DFT results

compound & symmetry & system & measured & method & remark & result \\
\hline
trigonal Ga₃BN₂P₂ & P3m1 & - & - & TASK & - & mean density of states in a window of roughly ±0.4 eV centred on EF 0.035 states/eV per atom \\
LaZrPd6 & P4/mmm & neutral Pd vacancy (next to 4 La and 8 Pd), 32-atom cell, from the pure elements & - & OFR2 & doubtful: it includes the strain energy of another functional's geometry & formation enthalpy 1.36 eV \\
LiAgAl2S4 & I-42m & neutral Al-on-Ag antisite, 40-atom cell, from the pure elements & - & PBEsol+D3(BJ) & doubtful: it includes the strain energy of another functional's geometry & formation enthalpy 1.70 eV \\
rhombohedral titanium telluride TiTe₂ & R3̄m & 2D slab, 4L & TiTe2 (1T-CdI2 type, P-3m1): work function = 5.5 eV ((001) face, very-low-energy electron diffraction) & HSE06+D3(BJ) & - & work function φ 4.79 eV \\
(101)-oriented tetragonal intermetallic CaCo₂Sn₂ surface & I4/mmm & 11.7 Å thick film & - & BEEF-vdW & doubtful: it includes the strain energy of another functional's geometry & γ_surf 1.11 J/m² \\
Ni2SeS3 & - & P substituting for Se in a sheet, 1 in 6 & - & DFT (PBEsol) & doubtful & work function φ 5.56 eV \\
rhombohedral BiSbSe₂Te & R3m & 2D slab, 1-layer & - & r2SCAN+D4 & - & electron effective mass 0.11 m_e \\
rhombohedral BeCd₃Te₃Se & R3m & - & - & r2SCAN-L & - & electron effective mass 0.13 m_e \\
orthorhombic tantalum molybdenum silicide TaMoSi & Ima2 & - & - & r2SCAN meta-GGA & - & enthalpy of formation -0.47 eV/atom \\
Pd5Ni & P4/mmm & (110) surface, 3.8 Å film & - & HSE06 hybrid DFT & - & largest atomic spin magnetic moment 1.543 μ_B \\
(101)-oriented tetragonal intermetallic SrLa₄ surface & I4/mmm & 11.0 Å thick film & - & r2SCAN meta-GGA & doubtful & mean density of states in a window of roughly ±0.2 eV centred on EF 1.737 states/eV per atom \\
CdBr2 & - & Tl substituting for Cd in a sheet, 1 in 12 & - & r2SCAN meta-GGA & - & EA 6.01 eV \\
(112̄0)-oriented hexagonal intermetallic SrAu₂Ga surface & P6₃/mmc & 11.3 Å thick film & - & r2SCAN meta-GGA & - & work function φ 3.57 eV \\
Zn4SnPbGe2As8 & C2 & - & - & r2SCAN meta-GGA & doubtful: the gap is so narrow that the bands may be crossed or inverted & computed electronic band gap 0.14 eV \\
rhombohedral Cu₂Cr₃SbSe₈ & R3̄m & neutral O interstitial defect, periodic cell with 28 atoms & - & DFT (PBEsol) & - & maximum host-atom displacement Δr_max 0.492 Å \\
orthorhombic intermetallic YPd₅Al₂ & Fmmm & Ni incorporated on the Al sublattice, site fraction 1/8 & - & r2SCAN+rVV10 & - & mean density of states in a window of roughly ±0.4 eV centred on EF 0.385 states/eV per atom \\
Cu & - & substitutional Ga dopant, site fraction 1/27 & - & DFT (PBEsol) & - & ΔE_sub -0.56 eV \\
tetragonal intermetallic CaIr₄Zn₈ & I4/mmm & neutral Zn vacancy defect (next to 1 Ca, 4 Ir and 5 Zn), supercell size: 26 atoms, reference: pure elements & - & PET-OMAD-S (machine-learned potential) & - & formation enthalpy 1.22 eV \\
(112̄0)-oriented hexagonal ruthenium oxide RuO₃ surface & P6₃22 & 9.4 Å thick film & - & HSE12 & - & mean density of states in a window of roughly ±0.2 eV centred on EF 0.169 states/eV per atom \\
orthorhombic bismuth vanadium oxide BiVO₄ & Pbcn & - & - & r2SCAN meta-GGA & - & hole effective mass (harmonic mean over directions) 1.040 m_e \\
(010)-oriented monoclinic potassium chloride KCl₂ surface & C2/m & 4.3 Å thick film & - & r2SCAN meta-GGA & - & ionisation energy 6.65 eV \\
Ti₂ZnN MAX phase & - & Cr incorporated on the Zn sublattice, site fraction 1/8 & - & r2SCAN+rVV10 & - & ΔE_sub 1.07 eV \\
monoclinic Sb₄Te₃ & C2/m & Mo incorporated on the Sb sublattice (site 4 of 4), site fraction 1/24 & - & DFT-LDA & - & net spin magnetic moment per cell 2.979 μ_B; largest atomic spin magnetic moment 2.296 μ_B \\
(010)-oriented monoclinic barium lanthanum silver sulfide BaLaAgS₃ surface & P2₁/m & 6.4 Å thick film & - & r2SCAN+D4+SOC & doubtful: it includes the strain energy of another functional's geometry & γ_surf 0.91 J/m² \\
LaScO3 & P-6m2 & - & LaScO3 (Pnma): refractive index = 2.11 (film, ellipsometry at 400 nm) & DFT-LDA & - & relative permittivity εr (electronic contribution, averaged over directions) 4.018; long-wavelength index of refraction (isotropic average) 2.005 \\
(110)-oriented tetragonal scandium bismuth telluride Sc₃BiTe₂ surface & I4/mmm & 8.8 Å thick film & - & HSE06 hybrid DFT & - & work function φ 3.22 eV \\
cubic intermetallic HfCo₄Ag & F4̄3m & Cu incorporated on the Ag sublattice, site fraction 1/4 & - & r2SCAN meta-GGA & - & a 6.800 Å; mean dopant-site bond length (CN = 16) 2.823 Å; relative variation of the volume per atom -1.303 % \\
α-MoB₂ & - & Zr incorporated on the Mo sublattice, site fraction 1/18 & - & PET-MAD-S 1.6 (machine-learned potential) & - & ΔE_sub -2.58 eV \\
tetragonal intermetallic Nb₁₄MoIn & P4/mmm & Ta incorporated on the Nb sublattice (site 2 of 5), site fraction 1/28 & - & r2SCAN meta-GGA & - & mean density of states in a window of roughly ±0.4 eV centred on EF 1.035 states/eV per atom \\
trigonal Pt₅S₅Se₃Te₂ & P3m1 & neutral H interstitial defect, periodic cell with 45 atoms & - & r2SCAN+D3(BJ) & - & mean density of states in a window of roughly ±0.4 eV centred on EF 0.202 states/eV per atom \\
delafossite CuAlO2 & R-3m & Co substituting for Cu, 1 in 16 & - & HSE06 hybrid DFT & - & ΔE_sub -0.16 eV \\
(001)-oriented orthorhombic intermetallic VIr₂Al₈ surface & Immm & 16.6 Å thick film & - & DFT (PBEsol) & - & work function φ 4.72 eV \\